{"formula": "Hf2TiC3", "sg": "P2/m", "case": "-2.4% biaxial strain in the (001) plane", "xc": "DFT-PBEsol", "V/N [Å3/atom]": 11}
{"formula": "MoCl", "sg": "R-3m", "xc": "PBE+D3(BJ)", "V/N [Å3/atom]": 17}
{"formula": "NaGa₄", "sg": "I4/mmm", "xc": "PET-OMat-S (machine-learned potential)", "V/N [Å3/atom]": 21, "measured": "volume = 19.96 Å³/atom (diffraction)"}
{"formula": "ScTaO₄", "sg": "P2₁/c", "case": "-3.6% biaxial strain in the (001) plane", "xc": "DFT-PBE", "V/N [Å3/atom]": 12}
{"formula": "GeSi₃C₆", "sg": "Cm", "case": "+1.2% biaxial strain in the (010) plane", "xc": "DFT (r2SCAN)", "V/N [Å3/atom]": 10}
{"formula": "Pb5STe4", "sg": "I4/mmm", "xc": "DFT-PBE", "V/N [Å3/atom]": 34}
{"formula": "LuTe", "sg": "P-6m2", "xc": "DFT-PBEsol", "V/N [Å3/atom]": 27, "measured": "LuTe (Fm-3m): volume = 26.48 Å³/atom (diffraction)"}
{"formula": "LiPSe₂", "sg": "P4/mmm", "xc": "PET-OMat-S (machine-learned potential)", "V/N [Å3/atom]": 18}
{"formula": "Ga₆AsSb₅", "sg": "Cm", "xc": "MACE-MPA-0 (machine-learned potential)", "V/N [Å3/atom]": 29}
{"formula": "4H-BaRuO3", "sg": "P63/mmc", "case": "-1.5% biaxial strain in the (0001) plane", "xc": "DFT-PBEsol", "V/N [Å3/atom]": 13, "measured": "unstrained BaRuO3 (R-3m): volume = 13.78 Å³/atom (diffraction)"}
{"formula": "In₂AsSb", "sg": "P3m1", "xc": "PET-OMAD-S (machine-learned potential)", "V/N [Å3/atom]": 31}
{"formula": "SiSn", "sg": "R3m", "xc": "GFN1-xTB (tight binding)", "V/N [Å3/atom]": 27}
{"formula": "CuAsPCl", "sg": "P3m1", "xc": "DFT (LDA)", "V/N [Å3/atom]": 18}
{"formula": "GaAl2P3", "sg": "Imm2", "xc": "optB88-vdW", "V/N [Å3/atom]": 21}
{"formula": "PtAu", "sg": "P4/mmm", "case": "-0.5% biaxial strain in the (110) plane", "xc": "EAM (force field)", "V/N [Å3/atom]": 17}
{"formula": "NaTl-type LiAl", "xc": "revPBE", "V/N [Å3/atom]": 16}